Calculated properties

Crystal & Symmetry & Functional & Volume [Å³ per atom] & experiment \\
\hline
alpha-Ga$_{2}$O$_{3}$ & R-3c & DFT (PBE) & 10 & Ga2O3 (C2/m): volume 10.44 Å³/atom (273 K, diffraction) \\
hexagonal BiSrLi & P-62m & HSE06 hybrid DFT & 30 & - \\